DFT results

ordered Sc0.5In0.5N (P4/nmm)
functional: HSE06
volume: 12 Å³/atom

TiNa2K2Te4 (C222), (100) plane strained biaxially by -1%
functional: r²SCAN
volume: 40 Å³/atom

BaPtO3 (barium platinate) (Cmcm)
functional: PET-OMat-S+D3(BJ) (machine-learned potential)
volume: 14 Å³/atom

ordered Na0.5Li0.5TaS2 (P-3m1)
functional: LDA+SOC
volume: 16 Å³/atom

Al2Ga3La (P-3m1)
functional: r2SCAN-L
volume: 20 Å³/atom

BAl3AsSb3 (R3m)
functional: PBEsol
volume: 25 Å³/atom

Ca2LiPSe (P4/mmm)
functional: LDA
volume: 24 Å³/atom

GaCu2Ti (P6_3/mmc)
functional: r²SCAN
volume: 14 Å³/atom

ordered Ba0.5Sr0.25Ca0.25CO3 (Pm)
functional: SevenNet-l3i5+D3(BJ) (machine-learned potential)
volume: 14 Å³/atom

ordered Sn0.4Si0.6 (Cm)
functional: PBEsol
volume: 25 Å³/atom

ordered Sr0.5Ca0.5Bi2O4 (Cm)
functional: MACE-MPA-0+D3(BJ) (machine-learned potential)
volume: 18 Å³/atom

Au3Ni (P4/mmm), (001) plane strained biaxially by -3%
functional: MACE-MPA-0 (machine-learned potential)
volume: 16 Å³/atom

PdSc2Si2 (P4/mbm)
functional: MS0
volume: 17 Å³/atom

YO2 (C2/m)
functional: PET-OMAD-S (machine-learned potential)
volume: 13 Å³/atom
lab value: YO2 (P21/c): volume = 17.16 Å³/atom (diffraction)

PbLi2Br4 (C2/m)
functional: r²SCAN
volume: 31 Å³/atom

Ga3MgCa (I-4m2)
functional: HSE12
volume: 21 Å³/atom